[r2SCAN] Mg3AlTe4 in P2/m: bulk modulus B0 = 27 GPa
[r2SCAN] InSi23 in Pm-3n: bulk modulus B0 = 83 GPa
[r2SCAN] ordered Ta0.5Nb0.5N in Pmm2: bulk modulus B0 = 346 GPa
[r2SCAN+rVV10] BaMn2Bi2 in P-3m1: bulk modulus B0 = 40 GPa
[r2SCAN+rVV10] Ag2Te in Fd-3m: bulk modulus B0 = 57 GPa; vs experiment: Ag2Te (monoclinic beta-Ag2Te, P21/c): bulk modulus = 66.48 GPa (powder, 300 K, high-pressure XRD)
[LDA] Ta3Ir4Zn in P2/m: bulk modulus B0 = 282 GPa
[r2SCAN] ReTcC in P63mc: bulk modulus B0 = 394 GPa
[r2SCAN] RbTaN2 in Pna21: bulk modulus B0 = 54 GPa